1. Li2TaNbO6 (P4/m), at 20 GPa: DFT-PBE atomic volume 10 Å³ per atom
2. MoSiC2 (#156), uniaxial strain ∥ [0001]: +3%, transverse dimensions constant: PET-OMat-S (machine-learned potential) strain energy per atom 12.22 meV per atom, uniaxial stress (tension positive) 11.03 GPa
3. LaIr3GeSi (#187): DFT-r2SCAN D(E) averaged from about 0.4 eV below to about 0.4 eV above EF 0.275 states/eV per atom
4. Au4VO4 (#121), uniaxial strain ∥ [001]: +3%, transverse dimensions constant: DFT-PBEsol mean NN distance 1.970 Å, shortest center-to-vertex distance in the O coordination polyhedron 1.736 Å, longest O–X distance (X = first-shell neighbor) 1.736 Å
5. HgO (mercuric oxide) (#154), under uniaxial strain of +0.75% in the [1-100] direction: MACE-MPA-0+D3(BJ) (machine-learned potential) atomic volume 17 Å³ per atom [experiment: unstrained HgO (Imm2): volume = 16.13 Å³/atom (diffraction)]
6. Mn3Ru4AgO12 (Im-3): DFT-r2SCAN net magnetization 0.9 μB/atom
7. Li3Mn4CoO8 (C2/m): PBE+U formation energy from the elements -2.0 eV per atom
8. GdPd9P5 (P63/mmc): PBE+U a 6.950 Å, c-axis lattice parameter 12.18 Å